crystal; symmetry; method; mean atomic volume [Å³/atom]; measured
NdZnB5O10; P21/c; r²SCAN; 9.2; volume = 9.18 Å³/atom (diffraction)
intermetallic Sr₄AgZn; P4/mmm, #123; r²SCAN; 37.6; -
Zr2Pt2SnGe; Pm; r²SCAN; 20.6; -
intermetallic La₄Pd₁₂Pt; Im-3m, #229; r²SCAN; 18.9; -
Ni₂PtB (nickel platinum boride); Cmcm, #63; r²SCAN; 10.4; -
MgGeWO6; P-31c; r²SCAN; 10.7; -
RbMnI2Cl; P4/mmm; r²SCAN+U+rVV10; 33.9; -
Sr₁₄Sn₃P₁₂ (strontium tin phosphide); R3, #146; r²SCAN+rVV10; 27.5; -
Ti6RhCu; I4/mmm; r²SCAN; 15.7; -
LiClO₄ (lithium perchlorate); Pnma, #62; r²SCAN; 11.8; volume = 12.05 Å³/atom (diffraction)
intermetallic La₈CoGa₃; P6₃mc, #186; r²SCAN; 28.9; -
Ca₂MgRh₃As₄ (calcium magnesium rhodium arsenide); P-4m2, #115; r²SCAN; 18.8; -